DFT results

monoclinic CoPdNi<sub>2</sub>Ge<sub>2</sub>Si<sub>2</sub> (Pm), (2+2) SL by PET-OMat-S (machine-learned potential) → V/N 13.5 Å³/atom
tetragonal NaLaTi<sub>2</sub>O<sub>6</sub> (sodium lanthanum titanium oxide) (P4/mmm) by SevenNet-l3i5 (machine-learned potential) → V/N 12.0 Å³/atom
tetragonal NaAgO (sodium silver oxide) (P4/nmm), (1+1) SL by r2SCAN meta-GGA → V/N 14.5 Å³/atom; vs measured: NaAgO (I-4m2): volume 17.37 Å³/atom (diffraction)
HgZnS2 (P3m1) by PBE+D3(BJ) → V/N 22.5 Å³/atom
tetragonal MnCoCuAl intermetallic (P4mm) by DFT (PBE) (remark: not the ground state) → V/N 12.6 Å³/atom
1T-TiSe2 (P-3m1) by r2SCAN+D3(BJ) → V/N 21.8 Å³/atom; vs measured: volume 21.80 Å³/atom (diffraction)
hexagonal Ni<sub>7</sub>Sn<sub>4</sub> intermetallic (P-6m2) by DFT (PBE) → V/N 14.9 Å³/atom
zinc-blende SiGe (F-43m), 1 + 1 superlattice by GFN1-xTB (tight binding) → V/N 23.1 Å³/atom